* Ge$_6$SiO$_8$ (P6$_3$mc, No. 186): r2SCAN meta-GGA (remark: doubtful: it includes the strain energy of another functional's geometry) ΔE$_f$ -1.56 eV/atom
* gamma-Si3N4 (Fd-3m): vdW-DF ΔE$_f$ -0.99 eV/atom; vs expt.: formation enthalpy -776 kJ/mol (powder, oxide melt drop solution calorimetry)
* SbAl$_2$NP$_2$ (I$\bar{4}$m2, No. 119): r2SCAN meta-GGA (remark: doubtful: it includes the strain energy of another functional's geometry) ΔE$_f$ -0.29 eV/atom
* ordered In$_{0.75}$Ga$_{0.25}$Sb (R3m, No. 160): DFT (PBEsol) ΔE$_f$ -0.07 eV/atom
* Pt$_3$Ti$_2$Se$_{10}$ (P$\bar{3}$m1, No. 164): PET-MAD-S 1.6 (machine-learned potential) (remark: doubtful: it includes the strain energy of another functional's geometry) ΔE$_f$ -0.76 eV/atom
* ordered GaTe0.25Se0.25S0.5 (P3m1, no. 156): DFT-LDA ΔE$_f$ -0.55 eV/atom
* BaSrSnTiO6 (Pmmm): SevenNet-0 (machine-learned potential) ΔE$_f$ -2.69 eV/atom
* ordered Sn$_{0.75}$Ge$_{0.25}$Se, two-dimensional structure: r2SCAN meta-GGA (remark: doubtful: it includes the strain energy of another functional's geometry) ΔE$_f$ -0.12 eV/atom